Simulation summary

| Formula | Space group | Case | Theory | Remark | Result | experiment |
|---|---|---|---|---|---|---|
| AgB | I4/mmm | - | GGA-PBEsol | - | resistivity at 300 K 13.2 μΩ cm | - |
| ordered Cs3AuI0.5Br1.5 | C2 | - | GGA-PBEsol | - | static dielectric constant 6.2 | - |
| TaVPt6 | Cmmm | +0.8% biaxial strain in the (001) plane | r²SCAN | - | longest distance from Pt to its first shell of neighbours 2.809 Å; strain normal to the (001) plane -0.550 % | - |
| ordered Sn0.5Ge0.5 | P3m1 | -0.75% biaxial strain parallel to (11-20) | r²SCAN | - | lowest optical phonon at the zone centre (negative if imaginary) 36.26 cm⁻¹ | - |
| ordered In0.75Al0.25As0.5Sb0.5 | Cmm2 | uniaxial strain ε = -1% along [010] | CAM-B3LYP | - | calculated smallest direct gap 2.838 eV | - |
| ordered Cd0.8Hg0.2S0.8Te0.2 | Imm2 | -1% biaxial strain parallel to (001) | PET-OMat-S (machine-learned potential) | - | lowest optical phonon at the zone centre (negative if imaginary) 26.41 cm⁻¹ | - |
| ordered Li3As0.5Sb0.5 | P-6m2 | - | GGA-PBEsol | without LO-TO splitting | highest zone-center phonon 462 cm-1 | - |
| BaZrN2 | P4/nmm | - | DD-PBE0 | - | calculated smallest direct gap 2.064 eV | smallest direct gap 1.99 eV (298 K, diffuse reflectance) |
| OSnTi2 | Cmmm | - | OFR2 | - | volume 15.5 Å³/atom | - |
| CoMgO2 | P4/mmm | - | r²SCAN | not the ground state | volume 9.4 Å³/atom | - |
| ordered PbSnSe0.5Te1.5 | R-3m | - | r²SCAN | doubtful | hole mass (harmonic mean over directions) 0.076 m_e | - |
| Al6RuTi | P4/mmm | - | rMS-RPBEl | - | density of states within about 0.2 eV of the Fermi level 0.399 states/eV per atom | - |
| ordered Rb0.5Na0.5ZnSb | P-3m1 | - | HSE | doubtful: two programs disagree under PBEsol | lattice constant c 10.08 Å | - |
| body-centered cubic Na | - | -0.75% biaxial strain parallel to (111) | GGA-PBEsol | - | resistivity at 300 K 3.6 μΩ cm | unstrained Na (Im-3m): resistivity 4.2 μΩ cm (273 K, printed as conductivity) |
| AlB2N3 | Imm2 | at 2 GPa | GGA-PBEsol | - | volume 7.2 Å³/atom | - |
| In2Te5(I) | - | - | HSE06+D3(BJ) | - | formation energy -0.26 eV/atom | In2Te5 (phase not stated): formation enthalpy -175.3 kJ/mol (298.15 K) |
| ordered CdS0.2Se0.8 | R3m | - | DFT-LDA | without LO-TO splitting | highest zone-center phonon 293 cm-1 | - |
| CdMnSn | P4/nmm | - | r2SCAN+rVV10 | not the ground state | lattice constant a 4.338 Å; lattice constant c 6.739 Å; density 7.491 g/cm³; mean distance to the nearest neighbour 2.832 Å | - |
| Ta2WCN2 | Cm | - | r²SCAN | doubtful | electron-phonon coupling constant λ 0.061; electrons' mean free path at 300 K 52.72 nm | - |
| ordered Mg0.2Cd0.8O | I-4 | uniaxial strain ε = -0.75% along [001] | r²SCAN | - | energy relative to the unstrained cell 0.076 meV/atom; uniaxial stress, positive in tension -0.207 GPa | - |
| V3Mn | P4/mmm | - | r²SCAN | without LO-TO splitting | highest zone-center phonon 334 cm-1 | - |
| HgPbSn2S3Se | Pm | - | DFT-LDA | - | formation energy -0.39 eV/atom | - |
| CN2NbTa2 | Imm2 | - | r²SCAN | - | formation energy -1.03 eV/atom | - |
| GeNi2SiSr | Fmm2 | - | MACE-MPA-0 (machine-learned potential) | - | volume 17.5 Å³/atom | - |